Within PET-MAD-S 1.6 (machine-learned potential), Zr3Ta3Ir2 [Pmm2] (remark: without LO-TO splitting) is found to have a highest-frequency Γ mode without LO–TO splitting of 258 1/cm. Within r²SCAN+rVV10, FeLa$_{2}$LiO$_{6}$ [R$\bar{3}$] (-1% biaxial strain in the (11-20) plane) (remark: not the ground state; doubtful) is found to have an electron effective mass m* of 1.43 m_0. Within r2SCAN, Bi3As5Te6 [Pm] (+2% biaxial strain in the (001) plane, other dimensions held) is found to have an elastic strain energy of 6.454 meV per atom and an average in-plane stress (tensile positive) of 1.641 GPa. CoLu [Cmcm] was studied in r2SCAN, where its average Fermi velocity equals 1.875 10⁵ m/s. Within SOGGA11, ordered In$_{0.25}$Al$_{0.75}$P$_{0.25}$Sb$_{0.75}$ [Pmm2] (remark: doubtful: the gap is so narrow that the bands may be inverted) is found to have a hole effective mass (harmonic mean over directions) of 0.159 m_0. Na2CuSbS4 [Amm2] was studied in BEEF-vdW, where its D(E) averaged from about 0.4 eV below to about 0.4 eV above E$_{F}$ equals 0.585 states/eV per atom. ordered Hf$_{0.5}$Zr$_{0.5}$NbGa [P4/mmm] was studied in LDA (remark: doubtful: it includes the strain energy of another functional's geometry), where its formation enthalpy equals -0.43 eV atom⁻¹. C$_{6}$H$_{22}$F$_{4}$N$_{2}$Sn [P$\bar{1}$] was studied in PET-MAD-S 1.6+D3(BJ) (machine-learned potential), where its formation enthalpy equals -0.57 eV atom⁻¹. Cu$_{5}$NiCo [Cm] was studied in EAM (force field), where its volume per atom equals 11.6 Å^3/atom. C$_{18}$H$_{12}$N$_{2}$S$_{2}$ [C2] was studied in HSE06+D3(BJ), where its theoretical bandgap energy equals 3.78 eV. HfPo [P6$_{3}$/mmc] was studied in r²SCAN+SOC, where its formation enthalpy equals 0.08 eV atom⁻¹. Within HSE06, Se7O6F30 [R-3] is found to have a theoretical direct gap E$_{g}$,dir of 3.983 eV. Within PET-OMAD-S (machine-learned potential), Ag$_{4}$SeO$_{5}$ [I4/m] is found to have a compression modulus of 125 GPa. Within PBEsol, Al$_{6}$Ta$_{3}$Hf$_{2}$ [Cmmm] is found to have a theoretical bandgap energy of 0.00 eV. Within HSE06, Ta$_{2}$W$_{2}$C$_{3}$ [C2/m] (remark: without LO-TO splitting) is found to have a highest-frequency Γ mode without LO–TO splitting of 747 1/cm. ordered Mg$_{0.5}$Zn$_{0.5}$Rh$_{2}$Ga [P4/mmm] (P4/mmm order with 67% unlike pairs) was studied in PBEsol, where its D(E) averaged from about 0.4 eV below to about 0.4 eV above E$_{F}$ equals 0.328 states/eV per atom and its energy difference ΔE with respect to the P4/mmm arrangement having 100% dissimilar-atom pairs equals 13.03 meV per atom. Within r2SCAN, CdPb$_{5}$Se$_{3}$Te$_{3}$ [P3m1] (-3% biaxial strain in the (11-20) plane) is found to have a theoretical direct gap E$_{g}$,dir of 0.761 eV. AlRb$_{3}$F$_{6}$ [I4/m] was studied in rev-vdW-DF2 (remark: doubtful), where its hole effective mass (harmonic mean over directions) equals 8.814 m_0. K2CuAuI6 [I4/mmm] was studied in PBEsol, where its threshold energy for strong absorption (10 per micrometer) equals 0.757 eV, its refractive index at 193 nm equals 2.204 and its optical extinction coefficient at a wavelength of 193 nm equals 1.638. Within HSE06, LaMnGe [P4/nmm] (-1% uniaxial strain along [001]) is found to have a D(E) averaged from about 0.2 eV below to about 0.2 eV above E$_{F}$ of 0.358 states/eV per atom, a spin polarization ratio near the Fermi energy of -45.15 % and a largest atomic spin magnetic moment of 3.968 μB. Experiment gives unstrained LaMnGe (P4/nmm) an ordered moment of 2.41 μB (for Mn, 280 K, neutron powder diffraction). Within r2SCAN, ordered Cd$_{0.2}$Hg$_{0.8}$S [I$\bar{4}$] is found to have an elastic stiffness constant C$_{44}$ of 23.17 GPa, a Poisson's ratio (Hill) of 0.382, a v$_{L}$ (polycrystal) of 3.395 km s⁻¹, an aggregate shear-wave velocity V$_{S}$ of 1.484 km s⁻¹ and a Debye temperature derived from elastic moduli of 168.4 K. rock-salt SrO [Fm-3m] was studied in optB88-vdW (remark: doubtful), where its compression modulus equals 94 GPa. In the lab, it shows a bulk modulus of 91.2 GPa (adiabatic). Within HISS, Ru2Rh4Ni5 [P-1] is found to have a D(E) averaged from about 0.4 eV below to about 0.4 eV above E$_{F}$ of 0.772 states/eV per atom. Within r2SCAN, TlRh$_{2}$Nb$_{2}$Sb [I$\bar{4}$2d] is found to have a Debye temperature derived from elastic moduli of 307.8 K. Within PBEsol, Ti$_{2}$Sr$_{2}$P$_{2}$OF$_{2}$ [I4/mmm] is found to have an elastic stiffness constant C$_{33}$ of 103.5 GPa, an elastic stiffness constant C$_{44}$ of 44.98 GPa, a Poisson's ratio (Hill) of 0.267, a v$_{L}$ (polycrystal) of 5.954 km s⁻¹, an aggregate shear-wave velocity V$_{S}$ of 3.356 km s⁻¹ and a Debye temperature derived from elastic moduli of 435.6 K. Within PBEsol, AlCsAsH [P3m1] (+0.8% biaxial strain in the (0001) plane) is found to have a volume per atom of 24.3 Å^3/atom. Hg$_{3}$SeTe$_{2}$ [I$\bar{4}$m2] (at 2 GPa) was studied in PET-OMat-S (machine-learned potential), where its lowest optical-branch frequency at the BZ center (negative for an imaginary mode) equals 17.12 1/cm. Within PBEsol, AgAlF$_{6}$ [R$\bar{3}$] is found to have a volume per atom of 12.1 Å^3/atom. Within PBE0-1/3, thortveitite-type In2Ge2O7 [C2/m] (-3.6% biaxial strain in the (100) plane, other dimensions held) is found to have a theoretical direct gap E$_{g}$,dir of 5.997 eV. When unstrained In2Ge2O7 (C2/m) is measured, the band gap is 4.43 eV. Pb$_{3}$Zn$_{4}$SiAs$_{8}$ [C2] was studied in PET-OMAD-S (machine-learned potential), where its volume per atom equals 25.0 Å^3/atom. Within r2SCAN, Sn$_{4}$AgAu$_{2}$ [R$\bar{3}$m] (at 4.5 GPa) is found to have a lattice parameter along the a axis of 4.471 Å, a unit cell dimension c of 27.68 Å, a crystal density of 10.15 g/cm^3, a ⟨d$_{NN}$⟩ of 2.778 Å, a shortest center-to-vertex distance in the Ag coordination polyhedron of 2.743 Å and a longest center-to-vertex distance in the Ag coordination polyhedron of 2.895 Å. SnAuPd$_{2}$ [P4/mmm] was studied in r2SCAN, where its D(E) averaged from about 0.2 eV below to about 0.2 eV above E$_{F}$ equals 0.621 states/eV per atom.